## In₂CuAgNi₂ in #156, ε_biax = -3% in the (112̄0) plane, all other strains zero
DFT (PBEsol) results
remark: without LO-TO splitting
highest zone-center phonon frequency: 245 cm⁻¹

## YPt2NiB in P4/mmm
optB88-vdW results
remark: without LO-TO splitting
highest zone-center phonon frequency: 498 cm⁻¹

## Ge3Se4O2 in P1, +2.4% biaxial strain in the (010) plane, other dimensions held
r2SCAN meta-GGA results
remark: without LO-TO splitting
highest zone-center phonon frequency: 787 cm⁻¹

## Ta₃Li₂NaO₆ in #8
r2SCAN meta-GGA results
remark: without LO-TO splitting
highest zone-center phonon frequency: 644 cm⁻¹

## A-type La₂O₃, uniaxial [11̄00] strain of -1.5%
DFT (PBEsol) results
remark: without LO-TO splitting
highest zone-center phonon frequency: 439 cm⁻¹
observed: unstrained La2O3 (P-3m1): highest zone-centre phonon 408 cm⁻¹ (single crystal, Raman spectroscopy)

## SnRuHf in #216
PET-OMat-S (machine-learned potential) results
remark: without LO-TO splitting
highest zone-center phonon frequency: 146 cm⁻¹

## MgRb₂CsBr₅ in #71, -1.5% isotropic strain within the (100) plane
r2SCAN meta-GGA results
remark: without LO-TO splitting
highest zone-center phonon frequency: 222 cm⁻¹

## HgRb₂Se₂ in #139
r2SCAN meta-GGA results
remark: without LO-TO splitting
highest zone-center phonon frequency: 259 cm⁻¹

## AgCu2SbTe4 in I-42m
SevenNet-l3i5 (machine-learned potential) results
remark: without LO-TO splitting
highest zone-center phonon frequency: 165 cm⁻¹

## NiAg4Sn in C2/m, on the lattice of PdAg4Sn
DFT (PBEsol) results
remark: without LO-TO splitting
highest zone-center phonon frequency: 176 cm⁻¹

## InLiSSe in #24
r2SCAN meta-GGA results
remark: without LO-TO splitting
highest zone-center phonon frequency: 356 cm⁻¹

## alpha-O, at 1.5 gigapascals
rVV10 results
remark: without LO-TO splitting
highest zone-center phonon frequency: 1500 cm⁻¹